Computed values

Compound, Space group, Case, measured, Method, Cell volume per atom [A^3/atom]
GdSiO, "C2/m, no. 12", -, -, GGA-PBEsol, 17
MgCo2O3, "C2/m, no. 12", -, -, GGA-PBEsol, 9
LaHfNbO6, "P312, no. 149", -, -, r²SCAN, 14
Ga4SiC4, "P6_3mc, no. 186", biaxially strained by -0.75% in the (0001) plane, -, HSE, 12
In6GaBi, "P4/mmm, no. 123", biaxially strained by +1.5% in the (100) plane, -, GGA-PBEsol, 26
LuCuO2, R-3m, -2.4% uniaxial strain along [1-100], -, r²SCAN, 14
Mg2SSe, Pmmn, -, -, GGA-PBEsol, 19
Ti3MoIr2, "P-3m1, no. 164", -, -, MACE-MPA-0 (machine-learned potential), 15
Ta6PdPt, "Pm-3, no. 200", +1.6% [111] uniaxial strain, -, EAM (force field), 18
GaIn3AlN5, "R3m, no. 160", -1.5% [11-20] uniaxial strain, -, HSE, 14
In4Al3P6As, "R3m, no. 160", -, -, GGA-PBEsol, 24
TiSi2O6, "C2, no. 5", +1.2% [010] uniaxial strain, -, MACE-MPA-0 (machine-learned potential), 15
Cs4K2SbP, "P-6m2, no. 187", +1% [0001] uniaxial strain, -, HSE, 47
α-WB, "I4_1/amd, no. 141", -, volume 10.27 Å³/atom (diffraction), MACE-MPA-0 (machine-learned potential), 10
r-TiAl2, -, at 10 GPa, TiAl2 (Cmmm) at ambient pressure: volume 16.09 Å³/atom (diffraction), EAM (force field), 16
C3H6N8, "P-1, no. 2", -, "volume 8.57 Å³/atom (150 K, diffraction)", PET-OMat-S+D3(BJ) (machine-learned potential), 9